First-principles data

The (11-20) facet of L11 PtCo (9.3 Å film) was studied in PBEsol, where its average nearest-neighbor distance equals 2.516 Å, its distance between the top and bottom atomic planes of the slab equals 7.892 Å and its closest atom–atom distance equals 2.397 Å.

The (11-20) facet of trigonal AlScYN3 [P3m1] (9.5 Å film) was studied in PBE (remark: doubtful: it includes the strain energy of another functional's geometry), where its surface energy γ equals 2.0 J/m².

The (001) surface of rock-salt MgS [Fm-3m] (7.8 Å film) was studied in PET-OMAD-S+D3(BJ) (machine-learned potential), where its surface energy γ equals 0.8 J/m².

hexagonal Fe3Re [P63/mmc] was studied in r²SCAN, where its density of states within about 0.2 eV of the Fermi energy equals 0.841 states/eV per atom.

A neutral Si monovacancy in β-Si3N4 [P63/m] (42-atom cell) was studied in SCAN, where its total spin magnetic moment of the cell equals 4 Bohr magnetons and its maximum site-projected spin moment equals 0.744 Bohr magnetons.

monoclinic TiBr2Cl2 [P2] was studied in PET-MAD-S 1.6+D3(BJ) (machine-learned potential), where its mixing energy relative to TiCl4 and TiBr4 in the P2/c structure equals -0.779 meV per atom.

MgHgZn2S4 [P3m1] was studied in LDA, where its calculated max. energy gap near EF equals 0.681 eV and its calculated highest occupied to lowest unoccupied eigenvalue gap equals 0.681 eV.

The (100) facet of monoclinic Ti5WC6 [C2/m] (12.8 Å film) was studied in SevenNet-l3i5 (machine-learned potential), where its surface energy γ equals 1.8 J/m².

Within PBE, Hf2AlRu3 [P-3m1] (remark: doubtful: it includes the strain energy of another functional's geometry) is found to have a mixing energy relative to HfRu and AlRu in the Pm-3m structure of -23.13 meV per atom.

Within PBEsol, the (001) surface of TiW2 [Fmmm] (6.7 Å film) is found to have a work function of 5.1 eV.

Within PBEsol, the (110) facet of L21 AlFe2Cr (5.9 Å film) (remark: doubtful) is found to have a surface energy γ of 2.7 J/m².

monoclinic HgCd4TeSe4 [Cm] was studied in PET-OMat-S+D3(BJ) (machine-learned potential), where its G_Hill equals 13.12 GPa, its Hill-averaged Young's modulus equals 36.00 GPa, its max. Γ phonon freq. (computed cell) equals 190.6 1/cm, its mixing energy relative to Cd4HgTe5 and Cd4HgSe5 in the Imm2 structure equals 9.550 meV per atom, its ν (Hill average) equals 0.372 and its vL (polycrystal) equals 3.260 km s⁻¹.

Within rVV10, a two-dimensional crystal of monoclinic GaInNSb [Cm] (1 layer) (remark: doubtful) is found to have an energy of cleavage of 0.6 J/m².

Within rev-vdW-DF2, a two-dimensional crystal of monoclinic SnHfSe2Te2 [Pm] (1 layer) is found to have a density of states within about 0.2 eV of the Fermi energy of 0.207 states/eV per atom.

Within PET-OMat-S+D3(BJ) (machine-learned potential), Cd4Ca4As3PCl4 [P-6m2] is found to have an E_f of -1.1 eV atom⁻¹.

triclinic TiGeSi2N4O2 [P1] was studied in PBEsol, where its E_f equals -1.5 eV atom⁻¹.

Within LDA, the (111) facet of antifluorite Na2O (19.2 Å film) is found to have an EA of 1.7 eV.

Se-site As (site 2 of 6) in trigonal Ta2Se3Te [P3m1] (1 in 18) was studied in PBE+D3(BJ), where its a equals 3.488 Å, its lattice constant c equals 24.95 Å, its doped-site bond distance d_avg, averaged over the 3 nearest neighbours equals 2.572 Å and its relative change in volume per atom equals -0.270 %.

Se-site Bi in hexagonal WTaS2Se2 [P-6m2] (1 in 8) was studied in r2SCAN+D3(BJ), where its a equals 3.307 Å, its lattice constant c equals 12.82 Å, its doped-site bond distance d_avg, averaged over the 3 nearest neighbours equals 2.916 Å and its relative change in volume per atom equals 1.499 %.

Within r²SCAN, the (110) facet of orthorhombic Si3C [Imm2] (9.7 Å film) is found to have a density of states within about 0.2 eV of the Fermi energy of 0.149 states/eV per atom.

cubic diamond (C) was studied in r²SCAN, where its atomic volume equals 6 Å3/atom. In the lab, it shows a volume of 5.67 Å³/atom (diffraction).

tetragonal NiPtCoRu [P4mm] was studied in MACE-MPA-0 (machine-learned potential), where its bulk modulus equals 221 GPa.

Within PET-OMat-S (machine-learned potential), the (110) facet of InSb-I (11.4 Å film) is found to have a surface energy γ of 0.3 J/m².

Se-site Br in trigonal MoTiSeTe3 [P3m1] (1 in 4) was studied in rev-vdW-DF2, where its density of states within about 0.4 eV of the Fermi energy equals 0.532 states/eV per atom.